MS1 run on As1 In6 N2 P1 Sb2 in Cm finished: formation energy from the elements = 0.17 eV/atom
HSEsol+SOC run on rhombohedral double perovskite Ba2BiTaO6 finished: calculated electronic band gap = 2.92 eV; vs measured: Ba2BiTaO6 (R-3): band gap 3.2 eV (film, 40 nm, optical absorption)
BEEF-vdW run on Ge1 Sb1 Sc1 Se1 in P3m1 finished: formation energy from the elements = -0.61 eV/atom
DFT (r2SCAN) run on AuGeAs2 in C2/m finished: lowest optical phonon frequency at Γ (imaginary shown as negative) = 48.07 cm-1
hybrid DFT (HSE06) run on TiNbNi2Zn2 in P-3m1, at 20 GPa finished: lowest optical phonon frequency at Γ (imaginary shown as negative) = 104.5 cm-1
HSEsol run on cooperite (PtS), at 3 GPa finished: calculated min. direct gap = 1.836 eV; vs measured: PtS (tetragonal, B17, P42/mmc): band gap 0.64 eV (polycrystal, thermal gap, p-type)
hybrid DFT (HSE06) run on Al3 Ba2 In1 Se4 Te4 in Pm finished: calculated electronic band gap = 2.62 eV
hybrid DFT (HSE06) run on Ag4CuAl5 in P-6m2 finished: formation energy from the elements = -0.06 eV/atom